Computed values

- tetragonal Si₇Sn₃ (space group I4̄m2), on the lattice of Ge3Si7: LDA DOS within ~0.2 eV of EF 0.152 states/eV per atom
- hexagonal AlPtZr (space group P6̄2m): SOGGA heat of formation -1.04 eV per atom
- tetragonal As₂Ga₄PSb (space group I4̄): PBEsol hole effective mass (harmonic mean over directions) 0.080 m₀, polycrystalline shear modulus in the Voigt-Reuss-Hill approximation 41.47 GPa, Young's modulus (Voigt–Reuss–Hill average) 103.2 GPa, highest phonon frequency at q = 0 for the cell used in the calculation 334.1 cm⁻¹, enthalpy of mixing ΔH_mix from the I4̄2m end members Ga₄P₃Sb and Ga₄As₃Sb 4.355 meV per atom, Poisson's ratio (Voigt–Reuss–Hill average) 0.244
- monoclinic HfS₃ (hafnium trisulfide) (space group P2₁/m): r2SCAN+D3(BJ) average volume per atom 20.4 A^3/atom
- tetragonal CoNiSc₂Zn₂Zr₂ (space group I4mm): PBEsol heat of formation -0.35 eV per atom
- CdBiP (space group C2): PET-MAD-S 1.6 (machine-learned potential) (remark: without LO-TO splitting) highest optical phonon frequency at Γ 404 cm⁻¹
- cubic SnS₂ (tin disulfide) (space group Pa3̄): LC-ωPBE calculated VBM–CBM gap 4.82 eV; vs measured: SnS2 (2H polytype, hexagonal layered, P-3m1): band gap 2.25 eV (single crystal, 300 K, FTIR optical absorption)
- CaSr3Zn2 (space group P4mm): PBEsol stiffness matrix element C33 33.61 GPa, stiffness matrix element C44 14.67 GPa, ħω_p (directional average) 3.713 eV, basal-plane Drude plasma energy ħω_p 3.787 eV, ωp ∥ c 3.561 eV, bulk resistivity × MFP, directional mean 18.61 10⁻¹⁶ Ω m²
- Lu2O2Te (space group P-3m1), +0.5% biaxial strain in the (10-10) plane: PBEsol (remark: without LO-TO splitting) highest optical phonon frequency at Γ 462 cm⁻¹
- CsRbSr2Bi2 (space group P4mm): LAK electron effective mass m* 0.17 m₀
- tetragonal AsFe₅Si (space group P4/mmm), -3% biaxial strain in the (001) plane, other dimensions held: PBEsol+SOC DOS within ~0.2 eV of EF 1.203 states/eV per atom, largest on-site spin moment 2.110 Bohr magnetons, magnitude of the largest atomic orbital magnetic moment 0.048 Bohr magnetons
- tetragonal MgY₄Zn (space group P4/mmm): OFR2 heat of formation -0.14 eV per atom
- orthorhombic Ir₅Re (space group Cmmm), -1.5% biaxial strain in the (001) plane: HSE06 DOS within ~0.2 eV of EF 0.554 states/eV per atom, E_strain 15.08 meV per atom, average in-plane stress (tensile positive) -11.82 GPa
- orthorhombic Ag₂GaY₂ (space group Cmmm): HSE06 lowest optical phonon frequency at Γ (imaginary shown as negative) 59.65 cm⁻¹
- cubic AlCu₂Ru (space group F4̄3m): RPA@r2SCAN heat of formation -0.15 eV per atom
- In4Al2NSbAs4 (space group Pm), +1.5% uniaxial strain along [100], other dimensions held: PET-MAD-S 1.6 (machine-learned potential) (remark: without LO-TO splitting) highest optical phonon frequency at Γ 482 cm⁻¹
- rhombohedral CdF₆Pt (space group R3̄): r2SCAN (remark: without LO-TO splitting) highest optical phonon frequency at Γ 613 cm⁻¹
- trigonal Hf₂NbSe₂Te₄ (space group P3m1), +1.5% uniaxial strain along [11-20], other dimensions held: r2SCAN+D3(BJ)-ATM DOS within ~0.2 eV of EF 0.367 states/eV per atom, E_strain 1.645 meV per atom, uniaxial normal stress (compression negative) 1.335 GPa
- tetragonal BHf₅N₄ (space group I4/m), at 6 GPa: r2SCAN lowest optical phonon frequency at Γ (imaginary shown as negative) 131.1 cm⁻¹
- tetragonal CuHf₂Mo (space group P4/mmm): r2SCAN ab-plane electron-phonon resistivity at 300 K 26.32 micro-ohm cm, phonon-limited resistivity along the c axis at 300 K 26.08 micro-ohm cm, electron-phonon coupling constant λ 0.616, mean free path of electrons at 300 K 3.910 nm
- trigonal F₂N₂O₆Zr (space group P3̄m1): r2SCAN+D3(BJ) (remark: without LO-TO splitting) highest optical phonon frequency at Γ 1123 cm⁻¹
- Cu2Sb-type manganese aluminum germanide, -1% biaxial strain in the (110) plane: HSE06 calculated VBM–CBM gap 0.00 eV; vs measured: unstrained MnAlGe (P4/nmm): band gap 0 eV (metallic, no gap)
- Cu6SiO8 (space group F-43m): sX-LDA calculated VBM–CBM gap 1.80 eV
- wurtzite boron nitride, +0.75% shear strain between [11-20] and [1-100]: HSE06 ⟨dNN⟩ 1.552 Å, min. N–1NN distance 1.552 Å, longest center-to-vertex distance in the N coordination polyhedron 1.570 Å
- trigonal CsLiO₂Zn (space group P3m1): r2SCAN density 5.312 g/cc, ⟨dNN⟩ 2.191 Å, unit-cell parameter a 3.483 Å, lattice parameter c 7.058 Å, average of the 18 shortest interatomic distances from the Cs site 3.313 Å
- tetragonal AlCSc₂Ti (space group P4/mmm): PBEsol stiffness matrix element C33 292.1 GPa, stiffness matrix element C44 93.96 GPa, ħω_p (directional average) 2.946 eV, basal-plane Drude plasma energy ħω_p 2.881 eV, ωp ∥ c 3.070 eV, bulk resistivity × MFP, directional mean 19.54 10⁻¹⁶ Ω m²
- monoclinic SrAs₃ (strontium triarsenide) (space group C2/m): HSE06 calculated VBM–CBM gap 0.83 eV
- orthorhombic MoTa₃W₂ (space group Cmmm): WC DOS within ~0.4 eV of EF 0.672 states/eV per atom
- triclinic AsCo₄S₄Sb₃ (space group P1): MS1 average volume per atom 16.0 A^3/atom
- TiFeCoSi (space group F-43m), on the lattice of CrFeCoSi: BEEF-vdW (remark: without LO-TO splitting) highest optical phonon frequency at Γ 362 cm⁻¹
- TlGaF6 (space group R-3): HSE06 calculated VBM–CBM gap 5.00 eV
- monoclinic Ag₂Au₄In (space group Cm): r2SCAN+SOC average volume per atom 17.8 A^3/atom